DFT results

Q: What does SCAN give for Cu2NiLa [No. 160]?
A: The average DOS within approximately ±0.2 eV of the Fermi level is 0.509 states/eV per atom and the mean Fermi speed is 3.836 10⁵ m/s.

Q: What does r²SCAN give for La2Zn2AsSbO2 [P4mm] (remark: without LO-TO splitting)?
A: The top zone-centre optical mode is 409 cm-1.

Q: What does PBEsol give for BiLaO4 [No. 15]?
A: The min. optical phonon freq. at Γ (imag. as negative) is 91.67 cm-1.

Q: What does PBEsol give for GaIr2Mg [No. 123] (+1.5% biaxial strain in the (100) plane, other dimensions held)?
A: The calculated bandgap is 0.0 eV.

Task: estimate the HISS result for CoC2N2S2 [C2/m].
Answer: calculated bandgap 3.6 eV
Experiment gives it a band gap of 3.2 eV (powder, diffuse reflectance).

Task: estimate the r²SCAN result for Ta2CSi [No. 31].
Answer: atomic volume 14 Å³ per atom

Q: What does PBEsol give for Sr2SnSiO6 [P21]?
A: The atomic volume is 15 Å³ per atom.

Q: What does HSE06 give for InCu3Ag2 [No. 189] (remark: doubtful: it includes the strain energy of another functional's geometry)?
A: The E_f is 0.1 eV atom⁻¹.

Task: estimate the PBEsol result for HfIrPdIn [F-43m].
Answer: E_f -0.7 eV atom⁻¹

Q: What does PBEsol give for Mg3Pd6Ag2Au [C2/m] (+1.6% biaxial strain in the (001) plane, other dimensions held)?
A: The average DOS within approximately ±0.4 eV of the Fermi level is 0.423 states/eV per atom, the ΔE vs. the undeformed cell is 7.564 meV atom⁻¹ and the half-trace of the in-plane stress tensor (compression negative) is 4.694 GPa.

Task: estimate the rVV10 result for VWS2Se2 [No. 187] (remark: without LO-TO splitting).
Answer: top zone-centre optical mode 400 cm-1

Q: What does PET-OMat-S (machine-learned potential) give for Pd7Ti [No. 225]?
A: The E_f is -0.3 eV atom⁻¹.

Q: What does PBEsol give for orthorhombic CrB (+1.5% shear strain between [001] and [010])?
A: The min. optical phonon freq. at Γ (imag. as negative) is 285.1 cm-1.

Q: What does LDA give for CuW5 [No. 65] (on the lattice of W5Ag)?
A: The calculated bandgap is 0.0 eV.

Task: estimate the OFR2 result for CdPt4 [No. 166].
Answer: E_f -0.1 eV atom⁻¹

Q: What does PBEsol give for LaPO4 [I41/a] (remark: doubtful: two programs disagree under PBEsol)?
A: The calculated direct band gap is 4.551 eV.
As measured, LaPO4 (P21/c) has a band gap of 8.7 eV.

Q: What does r²SCAN give for VHf3P4 [No. 156]?
A: The average DOS within approximately ±0.2 eV of the Fermi level is 0.450 states/eV per atom and the spin polarization near the Fermi level is 37.26 %.

Task: estimate the HSE06 result for Be2LiNaSb2 [No. 164] (remark: without LO-TO splitting).
Answer: top zone-centre optical mode 502 cm-1

Task: estimate the MVS result for ZnIrF6 [R-3].
Answer: magnetic moment 0.1 μ_B/atom

Task: estimate the LDA+SOC result for Rh2RuHfB [No. 123].
Answer: average DOS within approximately ±0.2 eV of the Fermi level 0.585 states/eV per atom

Task: estimate the r²SCAN result for wurtzite GaN.
Answer: average κL at 300 K 237.1 W/mK, κph(300 K) perpendicular to the c axis 238.5 W/mK, κph ∥ c at 300 K 234.2 W/mK and κl,avg (300 K, no isotope scattering) 326.6 W/mK
Measurements on it find a thermal conductivity of 230 W/(m K) (wurtzite, 298 K), a thermal conductivity of 2 W/(cm K) (single crystal, 1e+18 carriers per cm³, in the basal plane, 298 K, n-type, laser flash) and a thermal conductivity of 200 W/(m K) (along c).

Q: What does DD-RSH-CAM give for MgO [No. 176]?
A: The calculated direct band gap is 7.380 eV.
As measured, MgO (Fm-3m) has a band gap of 7.8 eV.

Q: What does HSE06 give for In2PAs [No. 156]?
A: The calculated direct band gap is 0.839 eV.

Q: What does PBEsol give for NbZrF6 [No. 225] (on the lattice of TiNbF6) (remark: without LO-TO splitting)?
A: The top zone-centre optical mode is 647 cm-1.